According to PET-MAD-S 1.6 (machine-learned potential), Ti2HfVGe2 (space group P-4m2) has an enthalpy of formation of -0.54 eV/atom.
According to GGA-PBEsol, Ca2BiTaO6 (space group R-3) has a K0 of 134 GPa.
According to MACE-MPA-0 (machine-learned potential), MgAg2SiSSe3 (space group Cm) has a K0 of 48 GPa.
At the HSE level, stannite Cu2HgGeTe4 (space group I-42m) (on the lattice of Cu2HgSnTe4) shows a calculated bandgap energy of 0.20 eV.
According to r²SCAN, MgCuPdAu (space group Pmmm) has a density of 10.90 g cm⁻³, a mean nearest-neighbour distance of 2.714 Å, a unit cell dimension a of 3.718 Å, a length of lattice vector b of 3.954 Å, a c lattice constant of 4.053 Å and a mean distance between the copper site and the 12 closest atoms of 2.765 Å.
At the LAK level, Ru4NiPd3P4 (space group P-43m) (remark: doubtful: it includes the strain energy of another functional's geometry) shows an enthalpy of formation of -0.47 eV/atom.
According to HISS, HfMnAu4 (space group C2/m) (+3% shear deformation between [010] and [100]) has a calculated bandgap energy of 0.00 eV.
At the SevenNet-0 (machine-learned potential) level, YRhCuZn (space group F-43m) shows an aggregate compressional wave velocity VP of 3.787 km s⁻¹, a transverse sound velocity vt of the polycrystalline aggregate of 1.123 km s⁻¹ and a θD^el of 148.4 K.
According to r²SCAN, HfPdCuIn (space group F-43m) (+1.5% biaxial strain in the (110) plane) has a density of 11.25 g cm⁻³, a mean nearest-neighbour distance of 2.777 Å, a shortest bond length from In to its first coordination sphere of 2.768 Å, a longest In–X distance (X = first-shell neighbor) of 2.854 Å and a relative change in the (110) interplanar spacing of -1.401 %.
At the PET-MAD-S 1.6+D3(BJ) (machine-learned potential) level, BiSAt (space group P2_1/m) (+4.5% axial strain along [100] at fixed cross-section) shows a frequency of the lowest Γ-point optical mode (negative values denote imaginary frequencies) of 33.30 1/cm.
At the r2SCAN+D3(BJ)-ATM level, CCl2F2 (space group Fdd2) (P = 1.5 GPa) shows a volume of 17.3 Å³ per atom.
According to optB86b-vdW, YPdAu4 (space group R3m) has a volume of 18.9 Å³ per atom.
At the GGA-PBEsol level, SrPt3In2 (space group P6/mmm) (remark: without LO-TO splitting) shows a highest-frequency Γ mode without LO–TO splitting of 217 1/cm.
At the r²SCAN level, BaSi2 (space group P4332) shows a unit cell dimension a of 6.740 Å, a density of 4.197 g cm⁻³, a mean nearest-neighbour distance of 2.766 Å and an average distance from Ba to its 8 nearest neighbors of 3.402 Å. When BaSi2 (P4332) is measured, a = 6.715 Å. When BaSi2 (orthorhombic BaSi2 type, Pnma) is measured, the density is 3.68 g/cm³.
At the GGA-PBEsol level, Sr4ZnS5 (space group I4/mmm) shows a K0 of 54 GPa.
According to HSE, TiMoSi2 (space group C2/m) has a calculated bandgap energy of 0.00 eV.